Calculated properties

The (100) face of Ca2 O4 Pt1 in Pbam, orthorhombic (thickness t = 8.6 Å) was studied in HISS+SOC, where its computed Eg (direct) equals 2.113 eV. Within HSEsol, the (110) surface of LiCdBO3 in P-1 (8.8 Å film) is found to have a computed Eg (direct) of 3.904 eV. The (100) face of Ba1 S1 Se2 in P-421m, tetragonal (thickness t = 7.1 Å) was studied in HSE03, where its computed Eg (direct) equals 2.103 eV. Within sX-LDA, Ag2HgSI2 in Cmc21 is found to have a computed Eg (direct) of 2.148 eV. Within hybrid DFT (HSE06), the (110) face of Ag2 Bi1 Sb1 Se4 in Imma, orthorhombic (thickness t = 8.6 Å) is found to have a computed Eg (direct) of 1.499 eV. Experimentally, In0.6Al0.4P (alloy, P63mc) has a band gap of 2.23 eV (nanostructure, 300 K, photoluminescence). Within hybrid DFT (HSE06), the (010) face of ordered In0.6Al0.4P in Cm, monoclinic (thickness t = 8.1 Å) is found to have a computed Eg (direct) of 2.348 eV. The (001) face of cesium borohydride (CsBH4) in F-43m, cubic (thickness t = 7.2 Å) was studied in hybrid DFT (HSE06), where its computed Eg (direct) equals 6.612 eV. An isolated sheet of ordered In0.75Ga0.25Se0.5S0.5 in Pm, monoclinic (2 ML) was studied in HSE06@PBE, where its computed Eg (direct) equals 1.952 eV.